Experimentally, CsFeO2 (Pbca) has an ordered moment of 3.9 μB (for Fe, neutron powder diffraction). We ran r²SCAN+U on CsFeO2 [Pna21] and found that its maximum on-site magnetic moment is 3.71 Bohr magnetons, its volume magnetization μ0M is 0.00 T and its energetic preference for ferromagnetism over the lowest-lying alternative ordering is -301 meV per magnetic atom.
We ran r²SCAN+rVV10 on HoMnPS [P21/m] (remark: 4f moments left out) and found that its maximum on-site magnetic moment is 4.01 Bohr magnetons, its volume magnetization μ0M is 0.00 T and its energetic preference for ferromagnetism over the lowest-lying alternative ordering is -236 meV per magnetic atom.
We ran r²SCAN+U on BiCu3Fe4O12 [Im-3] and found that its maximum on-site magnetic moment is 3.92 Bohr magnetons, its volume magnetization μ0M is 0.00 T and its energetic preference for ferromagnetism over the lowest-lying alternative ordering is -191 meV per magnetic atom.
When Y4AgGa3 [P21/m] is calculated with DFT (r2SCAN) (remark: the magnetic order is undecided), the maximum on-site magnetic moment is 0.15 Bohr magnetons, the volume magnetization μ0M is 0.09 T and the absolute spin polarisation at the Fermi level is 23 %.
When TlFeO2 [P-62c] is calculated with DFT (r2SCAN), the maximum on-site magnetic moment is 3.52 Bohr magnetons, the volume magnetization μ0M is 0.00 T and the energetic preference for ferromagnetism over the lowest-lying alternative ordering is -414 meV per magnetic atom.
When cubic CoSe2 [Pa-3] is calculated with DFT (r2SCAN), the maximum on-site magnetic moment is 1.11 Bohr magnetons, the volume magnetization μ0M is 0.23 T, the absolute spin polarisation at the Fermi level is 99 % and the energetic preference for ferromagnetism over the lowest-lying alternative ordering is 93 meV per magnetic atom.
We ran r²SCAN+U on CoSbO4 [P2/c] and found that its maximum on-site magnetic moment is 3.00 Bohr magnetons, its volume magnetization μ0M is 0.00 T and its energetic preference for ferromagnetism over the lowest-lying alternative ordering is -24 meV per magnetic atom.
When Cs23Ti12O35 [Cm] is calculated with r²SCAN+U (remark: the magnetic order is undecided), the maximum on-site magnetic moment is 0.38 Bohr magnetons, the volume magnetization μ0M is 0.01 T and the energetic preference for ferromagnetism over the lowest-lying alternative ordering is 0.0 meV per magnetic atom.
We ran DFT (r2SCAN) on SrCo2NbN3 [Cmcm] (remark: the magnetic order is undecided) and found that its maximum on-site magnetic moment is 1.83 Bohr magnetons, its volume magnetization μ0M is 0.43 T, its absolute spin polarisation at the Fermi level is 7 % and its energetic preference for ferromagnetism over the lowest-lying alternative ordering is 0.0 meV per magnetic atom.
We ran DFT (r2SCAN) on Ba2La2MgIr2O12 [R-3] (remark: the magnetic order is undecided) and found that its maximum on-site magnetic moment is 1.07 Bohr magnetons and its volume magnetization μ0M is 0.00 T.
When CeCrCoB6 [Imm2] is calculated with DFT (r2SCAN) (remark: the magnetic order is undecided), the maximum on-site magnetic moment is 0.40 Bohr magnetons, the volume magnetization μ0M is 0.00 T, the absolute spin polarisation at the Fermi level is 0.00 % and the energetic preference for ferromagnetism over the lowest-lying alternative ordering is -1.6 meV per magnetic atom.
When Al2RhO5 [C2/c] is calculated with DFT (r2SCAN), the maximum on-site magnetic moment is 0.31 Bohr magnetons, the volume magnetization μ0M is 0.00 T and the energetic preference for ferromagnetism over the lowest-lying alternative ordering is -8 meV per magnetic atom.
We ran r²SCAN+rVV10 on Zn2InCrS5 [Pc] (remark: the magnetic order is undecided) and found that its maximum on-site magnetic moment is 2.87 Bohr magnetons.
When VPd5 [P4/nmm] is calculated with DFT (r2SCAN), the maximum on-site magnetic moment is 1.53 Bohr magnetons, the volume magnetization μ0M is 0.00 T, the absolute spin polarisation at the Fermi level is 0.00 % and the energetic preference for ferromagnetism over the lowest-lying alternative ordering is -66 meV per magnetic atom.
We ran DFT (r2SCAN) on Ti3Nb2Fe7 [P-3m1] and found that its maximum on-site magnetic moment is 2.58 Bohr magnetons, its volume magnetization μ0M is 0.86 T, its absolute spin polarisation at the Fermi level is 35 % and its energetic preference for ferromagnetism over the lowest-lying alternative ordering is 4 meV per magnetic atom.
In experiments on LiFeP2O7 (P21), the ordered moment is 4.6 μB (for Fe, at 1.5 K). We ran r²SCAN+U on lithium iron(III) pyrophosphate [P21/m] and found that its maximum on-site magnetic moment is 4.01 Bohr magnetons, its volume magnetization μ0M is 0.00 T and its energetic preference for ferromagnetism over the lowest-lying alternative ordering is -58 meV per magnetic atom.